DFT (r2SCAN) predicts that a neutral missing sulfur atom (v_S) in NaZr4S8 (space group R-3m, #166) (S-rich) has a defect formation energy of 3.52 eV.
DFT (r2SCAN) gives MgAl2SiN4 (space group I-42m, #121) an elongation of the equilibrium shape of 1, a flatness of the equilibrium shape of 1.01, a share of the equilibrium shape on its main form of face of 63 %, a mean surface energy of the equilibrium shape of 2.40 J/m², a formation energy of a 5 nm particle of -1.249 eV per atom and a sphericity of the equilibrium shape of 0.90.
r²SCAN+rVV10 predicts that the (112) surface of Mg3Ni2Al9 (space group Immm) (no spin) has a surface energy of 1.19 J/m².
DFT (r2SCAN) gives a dilute La solute in ZrTa2N (space group P4/nmm) a heat of solution of La of 1.28 eV, a heat of solution of La at saturation of 1.28 eV and a change of volume by one atom of La of 10.9 Å³.
r²SCAN, from the Fermi surface gives AgAl5 (space group P-3m1, #164) a mean plasma frequency of 8.63 eV.
r²SCAN+rVV10 gives a Bi2S3(010) slab (space group Pnma, #62) (atoms: as cut) a semilocal ionisation energy of 5.51 eV and a semilocal electron affinity of 4.01 eV.
DFT (r2SCAN) gives CeAuZn (space group Pnma) a shear modulus of 24 GPa and a Young's modulus of 65 GPa.
DFT (r2SCAN) predicts that the (11-23) surface of Ca2Al3Sn (space group R-3m) has a surface energy of 0.91 J/m².
derived from a search for surface states (r²SCAN+rVV10) gives Cd2SeS (space group Pna21, #33) (remark: may differ on a face or cut of like energy) a share of the crystal's semilocal gap that the face keeps of 100 %.
r²SCAN+rVV10 gives a neutral Cu vacancy in Cu2GaS3 (space group Cc) a change of the net moment by a vacancy of 0.00 μB.
hybrid DFT (HSE06) gives GaSb3O6 (space group Cmc21, #36) a net moment of 0.00 μB per atom.
DFT (r2SCAN) gives HfOsSi (space group P-62m, #189) an energy of formation of -0.89 eV per atom.
DFT (r2SCAN) predicts that ZrSbSe (space group Immm, #71) has an energy of formation of -1.08 eV per atom.
DFT (r2SCAN) gives Ac2O3 (space group P-3m1, #164) a volume of 18.4 Å³ per atom. Measurements on it find a volume of 18.16 Å³/atom (diffraction).
r²SCAN+U predicts that Cr6O11 (space group P-1, #2) has a bulk modulus of 222 GPa.
hybrid DFT (HSE06) gives CaGeO3 (space group C2/c, #15) a theoretical least direct gap of 5.24 eV, a theoretical band gap with spin-orbit coupling of 5.20 eV, a density of 3.73 g/cm³ and an energy above competing phases of 34 meV/atom. When CaGeO3 (perovskite, Pnma) is measured, the density is 5.17 g/cm³.
r²SCAN+rVV10 gives ZnAlPSe (space group R3m, #160) a theoretical band gap of 2.41 eV.
DFT (r2SCAN) gives Fe2Ni5Ga (space group Fmmm) a root-mean-square Fermi velocity of 4.59 10⁵ m/s, a plasma frequency along a of 5.43 eV, a plasma frequency along b of 5.74 eV and a plasma frequency along c of 4.87 eV.
r²SCAN+rVV10 predicts that CuCd2GaTe4 (space group I-42m, #121) has an elongation of the equilibrium shape of 1.04, a flatness of the equilibrium shape of 1, a share of the equilibrium shape on its main form of face of 60 %, a mean surface energy of the equilibrium shape of 0.43 J/m², a formation energy of a 5 nm particle of -0.289 eV per atom and a sphericity of the equilibrium shape of 0.92.
r²SCAN+rVV10 predicts that defect chalcopyrite CdGa2S4 has a density of 4.03 g/cm³, an energy above competing phases of -29 meV/atom and a cohesive energy of 3.64 eV/atom. Experiment gives it a density of 4.03 g/cm³ (defect chalcopyrite).
DD-r²SCANH with spin-orbit coupling gives CsCuS4 (space group P212121, #19) a theoretical band gap of 3.34 eV.
r²SCAN+rVV10 predicts that Mg24Zn7NiTe32 (space group R3m) has a shear modulus of 13 GPa and a Young's modulus of 36 GPa.
DFT (r2SCAN) gives Zr2SnO5 (space group Pmmn, #59) a density of 5.91 g/cm³, an energy above competing phases of 209 meV/atom and a cohesive energy of 6.55 eV/atom.
r²SCAN+U gives Cs2MnF4 (space group I4/mmm) a volume of 19.8 Å³ per atom.
DFT (r2SCAN) gives a Ta11PtSi24(11-2) slab (space group C2, #5) a surface energy of 1.89 J/m².
DFT (r2SCAN) gives monoclinic Gd2W3O12 (remark: the magnetic order is undecided) a largest atomic moment of 6.88 μB, a magnetisation of 0.69 T and a lead of parallel spins over the best other order of 0.0 meV per magnetic atom.
r²SCAN+rVV10 gives ScAsS (space group Pnma) a net moment of 0.00 μB per atom.
r²SCAN+rVV10 predicts that Cu2InAlSe3S (space group P1, #1) has a volume of 21.9 Å³ per atom.
DFT (r2SCAN) gives LiBiO2 (space group Pbcm, #57) a volume of 15.8 Å³ per atom. Experimentally, LiBiO2 (Ibam) has a volume of 14.51 Å³/atom (diffraction).
r²SCAN, quasi-harmonic to first order predicts that BiBO3 (space group P21/c, #14) has a mean linear thermal expansion at 300 K by r2SCAN of 7.7 10⁻⁶/K, a mean linear thermal expansion from 300 to 1000 K by r2SCAN of 8.6 10⁻⁶/K, a mean Grüneisen parameter at 300 K by r2SCAN of 0.64 and a thermal pressure coefficient at 300 K by r2SCAN of 1.35 MPa/K.
the study of doping limits (r²SCAN+rVV10, against HSE06's band edges) predicts that In4SbP3 (space group Amm2, #38) has a n-type doping limit below the conduction-band bottom of -0.92 eV, a p-type doping limit above the valence-band top of -0.71 eV and a lower doping limit of -0.92 eV.
DFT (PBEsol) predicts that Ca2Pd4As3 (space group I-4m2) has a volume of 19.3 Å³ per atom.